crystal, space group, case, method, calculated Eg [eV], experimental value
MgSr2Te3, No. 164, -, DD-PBE0, 2.45, -
MoPt2, No. 71, -1% biaxial strain in the (010) plane, MS-PBEl, 0.00, -
N2Na2Si, No. 12, on the lattice of Na2CN2, HSE06, 2.13, -
BiIn2Pd4SbZr4, No. 82, +0.5% biaxial strain in the (001) plane, PBEsol, 0.44, -
AlFe6Ge, No. 123, -, PBEsol+DMFT, 0.00, -
BaO3Zr, No. 140, -, WC, 3.05, "BaO3Zr (cubic perovskite, Pm-3m): band gap = 5.3 eV"
AgBi2CuO4, No. 187, -, B3PW91, 1.96, -
AgCdAlTe3, Cm, "+1.6% biaxial strain in the (001) plane, other dimensions held", evGW@r²SCAN, 1.53, -
BrNTi, No. 166, -, GW (G0W0 from HSE06), 1.75, -
In3N2Sb, P31m, -1% uniaxial strain along [0001], HSE06, 0.00, -
Ba2Bi2F2IrRh, No. 115, -, rev-vdW-DF2, 0.00, -
MoS6SnTi, No. 146, -, HSE06, 0.20, -
CS2, No. 62, -, TASK, 4.07, -
AuZn3, Pmm2, on the lattice of AuAg3, r²SCAN, 0.00, "unstrained AuZn3 (primitive cubic, Pm-3n): band gap = 0 eV (a metal, no gap)"
Li2MgS2Se2Si, No. 42, -, HSE06, 3.48, -
CaCd3O4, No. 65, -0.5% biaxial strain in the (001) plane, PBEsol, 0.16, -
TaTi2, No. 194, -, HSE06, 0.00, -
SSnTe, No. 39, -, HSE06, 0.00, -
C4SiV2Zr, No. 156, -, PBEsol, 0.00, -
CdMg2Te4Zn, No. 8, -, DSH, 2.77, -
Nb2O6Sr, No. 60, on the lattice of CaNb2O6, PBEsol, 3.70, "unstrained Nb2O6Sr (P21/c): band gap = 4.18 eV (powder, UV-vis diffuse reflectance absorption edge)"
Au8ScTa, No. 83, -, MGGAC, 0.00, -
As2In3Sb, No. 71, -, HISS, 0.00, -
Ag2Al2S3Te, No. 5, "+1.6% uniaxial strain along [001], other dimensions held", HSE06, 2.60, -
As2GaIn4Sb3, No. 119, "+3% uniaxial strain along [100], other dimensions held", PBEsol+D3(BJ), 0.00, -
Ag4Hf2SSe5, No. 6, -, HSE06, 1.55, -
ScNb2Al4, I4/mmm, on the lattice of LuNb2Al4, OFR2, 0.00, -
VMo4Sn, Cmmm, at 6 GPa, optB88-vdW, 0.00, -
C24H15BiF6O8S8, P-1, -, HSE06+D3(BJ), 0.73, -
Al4W5, I4/mmm, -, PBEsol, 0.00, -
Bi2MoO6, No. 41, -, LDA, 1.94, "Bi2MoO6 (Pca21): band gap = 2.7 eV (direct, approximate)"
CdS, R3m, -, HSE06, 2.15, "CdS (wurtzite, P63mc): band gap = 2.41 eV (300 K)"